FeKO6Pb2 (R3); DFT-HSE06 (remark: not the ground state; doubtful: it relaxed to a cell whose proportions differ from the given one's by over 8%); maximum local spin moment 2.704 μ_B
Cl5Cs2Mo (P4/mmm); PBEsol+SOC (remark: not the ground state); maximum local spin moment 2.385 μ_B; highest atom-resolved orbital moment mL in absolute value 0.067 μ_B
cuprous chromite (Cmcm), at 6 GPa; DD-r²SCANH; maximum local spin moment 2.515 μ_B [lab value: CuCrO2 (R-3m): ordered moment = 2.8 μB (for Cr, give or take 0.2, the largest moment of an elliptical helix, at 5 K, by neutron diffraction, on a single crystal)]
wolframite-type nickel molybdate (P2/c), -2% biaxial strain in the (010) plane; DFT-r2SCAN (remark: not the ground state); maximum local spin moment 1.635 μ_B; strain energy 7.774 meV atom⁻¹; mean in-plane stress σ∥ (positive = tensile) -6.043 GPa [lab value: unstrained NiMoO4 (C2/m): ordered moment = 1.45 μB (for Ni, 1.5 K, neutron powder diffraction)]
O4Rb4Ru (C2/m); DFT-r2SCAN; maximum local spin moment 1.129 μ_B
manganese hexafluorotitanate (Fm-3m), +2% uniaxial strain along [111]; DFT-HSE06; maximum local spin moment 4.479 μ_B; strain energy 0.834 meV atom⁻¹; tension-positive uniaxial stress 0.875 GPa
HI2Nd (P63/mmc), +2.25% shear strain between [11-20] and [0001]; DFT (LDA); maximum local spin moment 3.123 μ_B
Sr2MnSnO6 (I4/m), +2.4% biaxial strain in the (001) plane; r²SCAN+rVV10; maximum local spin moment 2.615 μ_B; strain energy 13.56 meV atom⁻¹; mean in-plane stress σ∥ (positive = tensile) 7.324 GPa
I3RbV (P63/mmc); DFT-r2SCAN (remark: not the ground state); maximum local spin moment 2.792 μ_B [lab value: ordered moment = 1.4 μB (for V, extrapolated to 0 K)]
Br6Pb2V (C2/m), on the lattice of VPb2I6; DFT-r2SCAN; maximum local spin moment 2.676 μ_B
Br5NiRb2 (I4mm), on the lattice of Cs2NiBr5; DFT (LDA); maximum local spin moment 0.604 μ_B
B2FeInO6 (R-3), -1% uniaxial strain along [11-20]; r²SCAN+rVV10 (remark: not the ground state); maximum local spin moment 4.127 μ_B
Mg2O4V (C2/m); rMS-RPBEl; maximum local spin moment 1.011 μ_B
iron(III) niobate (Pnc2); Hartree-Fock (remark: not the ground state); maximum local spin moment 4.614 μ_B
F3IMn2 (Cm); rVV10 (remark: not the ground state); maximum local spin moment 4.135 μ_B
CsLiMnTe2 (I-4m2), -1.6% biaxial strain in the (001) plane; LAK (remark: not the ground state); maximum local spin moment 4.405 μ_B
O7Sc2V2 (C2/m); HISS; maximum local spin moment 0.908 μ_B
EuOH (R-3m), -4.5% biaxial strain in the (0001) plane; DFT-HSE06; maximum local spin moment 5.929 μ_B
copper metavanadate (P-1), +1% uniaxial strain along [001], other dimensions held; r²SCAN+rVV10; maximum local spin moment 0.679 μ_B [lab value: unstrained CuV2O6 (triclinic, P-1): ordered moment = 0.7 μB (for Cu, 0 K, powder neutron diffraction with NMR extrapolation)]
BiF6InV (P3); optB88-vdW+U; maximum local spin moment 2.753 μ_B
Ba2LaRuO6 (R-3), +1.5% biaxial strain in the (0001) plane; r²SCAN+SOC (remark: not the ground state); maximum local spin moment 2.084 μ_B; highest atom-resolved orbital moment mL in absolute value 0.024 μ_B [lab value: unstrained Ba2LaRuO6 (P-1): ordered moment = 1.96 μB (powder, for Ru, neutron diffraction)]
F6FeLa (Fm-3m), -1.6% biaxial strain in the (110) plane; DFT-HSE06; maximum local spin moment 4.273 μ_B; strain energy 3.961 meV atom⁻¹; mean in-plane stress σ∥ (positive = tensile) -2.089 GPa
manganese(II) oxide (P63mc); DFT-HSE06 (remark: not the ground state); maximum local spin moment 4.316 μ_B [lab value: MnO (Fm-3m): ordered moment = 4.79 μB (for Mn)]
Cl4Fr2I2Mn (I4/mmm), +0.5% biaxial strain in the (001) plane; optB88-vdW+U; maximum local spin moment 3.809 μ_B
BiCaFeHfO6 (R3); MS-B86bl (remark: not the ground state); maximum local spin moment 4.066 μ_B; formation energy referenced to the R3 phases of CaBi2HfO6 and CaFe2HfO6 12.04 meV atom⁻¹
Ba2CrO5SSb (I4mm); DFT-PBEsol; maximum local spin moment 2.489 μ_B
F6InSbV (P3), +2% biaxial strain in the (0001) plane; PBEsol+U+SOC; maximum local spin moment 2.720 μ_B; highest atom-resolved orbital moment mL in absolute value 0.051 μ_B
F4N2V (P-1); vdW-DF2; maximum local spin moment 0.976 μ_B
wolframite nickel tungstate, +1.5% biaxial strain in the (010) plane, other dimensions held; DFT-r2SCAN (remark: not the ground state); maximum local spin moment 1.692 μ_B; strain energy 5.911 meV atom⁻¹; mean in-plane stress σ∥ (positive = tensile) 5.750 GPa [lab value: unstrained NiWO4 (P2/c): ordered moment = 2.25 μB (single crystal, for Ni, single-crystal neutron diffraction)]
BeHgMnTe3 (Imm2); revPBE0 (remark: not the ground state); maximum local spin moment 4.659 μ_B
MnPdO4 (P-1); TASK; maximum local spin moment 3.114 μ_B
F6HfV (Fm-3m); LDA+U; maximum local spin moment 2.628 μ_B